Computed values

With GGA-PBEsol, we obtain for tetragonal Pb$_{2}$HfZrO$_{6}$ [P4/mmm, no. 123] (at the lattice parameters of Pb$_{2}$HfTiO$_{6}$) a hole eff. mass (directional harmonic avg.) of 0.405 mₑ.
With PET-OMAD-S (machine-learned potential), we obtain for orthorhombic W$_{2}$O$_{3}$Te$_{3}$ [Cmm2, no. 35] (at a pressure of 4 GPa) a volume per atom of 23.7 Å³ per atom.
With PET-OMat-S+D3(BJ) (machine-learned potential), we obtain for rhombohedral Li$_{2}$TaNbO$_{6}$ [R$\bar{3}$, no. 148] (at a pressure of 2 GPa) a volume per atom of 10.6 Å³ per atom.
With GGA-PBE, we obtain for monoclinic Mo$_{7}$Ag [C2/m, no. 12] (remark: doubtful: it includes the strain energy of another functional's geometry) an E$_{form}$ of 0.26 eV/atom.
Calculations on ScAlO3 [Pm-3m] with MS2 (remark: doubtful: it includes the strain energy of another functional's geometry) yield an E$_{form}$ of -2.95 eV/atom.
With r²SCAN, we obtain for tetragonal Ca$_{2}$FeSi$_{2}$O$_{7}$ [P$\bar{4}$2$_{1}$m, no. 113] a net magnetization of 0.00 μ_B/atom.
Calculations on CdI2-type hafnium disulfide (under biaxial strain of +3% in the (0001) plane) with PET-OMAD-S+D3(BJ) (machine-learned potential) yield a strain energy per atom of 17.39 meV/atom and an average in-plane stress (σ$_{xx}$ + σ$_{yy}$)/2 (tensile > 0) of 4.484 GPa.
With GGA-PBEsol, we obtain for a 2D sheet of cobalt chloride (-0.75% uniaxial strain along the shortest lattice vector) an electron work function of 6.01 eV.
Calculations on tetragonal HfZrC$_{2}$ [P4/mmm, no. 123] with LDA yield a volume per atom of 12.2 Å³ per atom.
With RPBE, we obtain for Al2AsSb [R3m] a CBM effective mass of 0.09 mₑ.
With PBEsol+D3, we obtain for alpha-tin monoxide [P4/nmm, no. 129] a volume per atom of 16.4 Å³ per atom. Measurements on it find a volume of 17.48 Å³/atom (diffraction).
Calculations on tetragonal RuMnGa$_{2}$ [P4/mmm, no. 123] (at a pressure of 6 GPa) with GGA-PBE (remark: doubtful) yield a net magnetization of 0.64 μ_B/atom.
Calculations on MnSi2 [I4/mmm] with GGA-PBE (remark: without LO-TO splitting) yield a maximum zone-center phonon frequency (no LO-TO splitting) of 485 cm-1.
With revTPSS, we obtain for trigonal magnesium arsenide (under biaxial strain of -1% in the (10$\bar{1}$0) plane) a hole eff. mass (directional harmonic avg.) of 0.196 mₑ, a strain energy per atom of 1.207 meV/atom and an average in-plane stress (σ$_{xx}$ + σ$_{yy}$)/2 (tensile > 0) of -0.904 GPa.
With PBE+U, we obtain for monoclinic LaCo$_{3}$B$_{4}$O$_{12}$ [C2, no. 5] a volume per atom of 10.3 Å³ per atom.
Calculations on gamma-CuBr [F-43m] with MS2 yield a calculated E$_{g}$ (direct) of 0.659 eV. When it is measured, the band gap is 3.07 eV (1.6 K).
With SevenNet-l3i5 (machine-learned potential), we obtain for rhombohedral BaCaF$_{2}$Cl$_{2}$ [R3m, no. 160] an elastic modulus C$_{44}$ of 10.84 GPa.
Calculations on rhombohedral GeSiCSn [R3m, no. 160] (under biaxial strain of -3% in the (0001) plane) with GGA-PBE yield a volume per atom of 18.1 Å³ per atom.
Calculations on rhombohedral NaLiTaNbO$_{6}$ [R3, no. 146] with GGA-PBE yield an E$_{form}$ of -2.62 eV/atom.
With rSCAN, we obtain for a sheet of CdI2 an EA of 3.82 eV.
Calculations on PdTiGe2 [Pmm2] with MACE-MPA-0 (machine-learned potential) (remark: doubtful: it relaxed to a cell whose proportions differ from the given one's by over 8%) yield a G$_{VRH}$ of 24.91 GPa, a modulus of elasticity (Hill average) of 69.53 GPa, a Poisson's ratio (Voigt–Reuss–Hill average) of 0.396, an isotropic aggregate V$_{P}$ of 4.344 km s⁻¹, a polycrystalline transverse sound velocity of 1.806 km s⁻¹ and a Debye temperature from elastic constants of 240.0 K.
With rigid-ion Morse (force field), we obtain for tetragonal MgZn$_{4}$O$_{5}$ [I$\bar{4}$m2, no. 119] (under uniaxial strain of -2.25% in the [001] direction) a strain energy per atom of 0.697 meV/atom and an applied uniaxial stress (σ > 0 for tension) of -0.784 GPa.
With r2SCAN+rVV10, we obtain for Ta2NbC3 [Ima2] a mean density of states in a window of roughly ±0.4 eV centred on E$_{F}$ of 0.499 states/eV per atom.
Calculations on triclinic Y$_{2}$Ga$_{2}$AlInN$_{6}$ [P1, no. 1] (under uniaxial strain of -1.5% in the [001] direction) with PET-OMAD-S (machine-learned potential) yield a strain energy per atom of 1.207 meV/atom and an applied uniaxial stress (σ > 0 for tension) of -1.857 GPa.